[HSE06] orthorhombic KTlBi2S4 (Imma, #74): calculated VBM–CBM gap = 0.59 eV
[r²SCAN] Mg3ZnO4 (Cmmm): calculated VBM–CBM gap = 4.21 eV
[HSE06] CsGeI3 (R3m): calculated VBM–CBM gap = 0.96 eV; vs experiment: band gap = 1.6 eV
[HSE06] orthorhombic InS (Pnnm, #58): calculated VBM–CBM gap = 1.48 eV; vs experiment: band gap = 2.07 eV (β, orthorhombic, indirect)